First-principles data

La4S5O (Cm), (010) facet, 8.6 Å film
functional: MACE-MPA-0 (machine-learned potential)
surface energy: 0.60 J/m2

SnGeSeTe (R3m)
functional: HSE06@PBE
calculated smallest direct gap: 0.270 eV

hexagonal GaP, neutral P vacancy (V_P), 36-atom cell
functional: PBE
calculated widest gap near the Fermi level: 0.732 eV
calculated gap between filled and empty levels: 0.000 eV
experimental value: GaP (wurtzite, P63mc): band gap = 2.13 eV (nanostructure, 4 K)

SrMgF4 (Cmc21), (010) surface, 22.1 Å film
functional: PBE
mean distance to the nearest neighbour: 2.072 Å
distance between the film's outermost nuclei: 20.59 Å
shortest distance between two atoms: 1.953 Å

WS2 (P6_3/mmc), isolated sheet, 2 layers
functional: PBE+D3(BJ)
electron affinity: 3.92 eV
experimental value: WS2 (R3m): electron affinity = 3.62 eV (film, 1 layer, inverse photoemission with UPS)

ScV2N2Br (P-6m2), (11-20) facet, 4.7 Å film
functional: PBE
density of states within about 0.2 eV of the Fermi level: 0.664 states/eV per atom

alpha-SnSe (Pnma), sheet, 4 layers
functional: rev-vdW-DF2
electron affinity: 3.87 eV
experimental value: SnSe (orthorhombic (GeS-type, Pnma)): electron affinity = 4.03 eV ((100) face, photoemission plus optical absorption)

alpha-quartz SiO2 (P3221), (0001) surface, 7.3 Å film
functional: r2SCAN
ionization potential: 8.77 eV
experimental value: SiO2 (amorphous): ionisation energy = 9.4 eV

Al4P2AsSb (R3m), (11-20) surface, 8.0 Å film
functional: r2SCAN+rVV10
surface energy: 0.87 J/m2

SrCuSb (P6_3/mmc), neutral antisite Sr on the Sb sublattice (Sr_Sb), 24-atom cell
functional: r2SCAN
remark: doubtful
density of states within about 0.4 eV of the Fermi level: 0.388 states/eV per atom

wurtzite CdS, Au on the Cd site (Au_Cd), 1 in 18
functional: PBE
remark: doubtful: it includes the strain energy of another functional's geometry
substitution energy: 2.42 eV

MgZn3O4 (Pm-3m)
functional: PBE
lattice constant a: 4.319 Å

ScInAl2N4 (Imma)
functional: PET-MAD-S 1.6 (machine-learned potential)
volume: 10.0 Å³/atom

LiAg3O2 (Ibam)
functional: r2SCAN+rVV10
volume: 13.7 Å³/atom
experimental value: volume = 14.10 Å³/atom (diffraction)

Ag11CuSn4 (Pmm2)
functional: PBE
formation energy: -0.01 eV/atom

GeC4Si3 (P3m1)
functional: rev-vdW-DF2
energy of mixing from Ge5Si3 and C5Si3 in the P3m1 structure: -121.1 meV/atom

FePtNi (P3m1), (11-20) facet, 4.0 Å film
functional: EAM (force field)
surface energy: 2.54 J/m2

orthorhombic ZnSiN2 (Pna2_1), (100) facet, 13.1 Å film
functional: HSE06@PBE
electron affinity: 3.03 eV

Sc4InN5 (Immm), (010) facet, 6.8 Å film
functional: PBEsol
surface energy: 1.22 J/m2

HfSnS4 (P-3m1), neutral S-on-Hf antisite, 24-atom cell, from the pure elements
functional: PBEsol
remark: doubtful: it includes the strain energy of another functional's geometry
formation energy: 6.34 eV

HfSiC2 (P6_3mc), (11-20) facet, 5.0 Å film
functional: PBE
work function: 3.67 eV

CuGaSe2 (P3m1)
functional: PBEsol
density of states within about 0.4 eV of the Fermi level: 0.205 states/eV per atom

ZrTaSnS6 (Cm), sheet, 2 layers
functional: PBE+D3(BJ)
work function: 5.55 eV

SnSTe (F-43m)
functional: PBE
density of states within about 0.4 eV of the Fermi level: 0.336 states/eV per atom

CrB-type CaSi (Cmcm), (001) facet, 7.7 Å film
functional: RPBE
remark: doubtful: it includes the strain energy of another functional's geometry
surface energy: 0.66 J/m2

PdAg3 (P-6m2), (11-20) facet, 4.2 Å film
functional: PBEsol
density of states within about 0.2 eV of the Fermi level: 0.436 states/eV per atom

Pd5CdAs (P4/mmm), neutral Pd-on-Cd antisite, 28-atom cell, from the pure elements
functional: PBE
formation energy: 1.22 eV

Sn3S2Se4 (C2/m)
functional: HSE06@PBE
calculated band gap: 1.16 eV

Al5GaN6 (P31m)
functional: LDA
remark: doubtful: it includes the strain energy of another functional's geometry
formation energy: -1.53 eV/atom

NbWO4 (P-42_1m)
functional: SevenNet-l3i5 (machine-learned potential)
remark: doubtful: it relaxed to a cell whose proportions differ from the given one's by over 8%
volume: 12.7 Å³/atom

A15 Nb3Ir, neutral Ir vacancy (V_Ir), 32-atom cell
functional: SCAN
density of states within about 0.4 eV of the Fermi level: 0.748 states/eV per atom

ZrHfO4 (P-4m2), Ta on the Hf site (Ta_Hf), 1 in 4
functional: SevenNet-l3i5+D3(BJ) (machine-learned potential)
substitution energy: 2.83 eV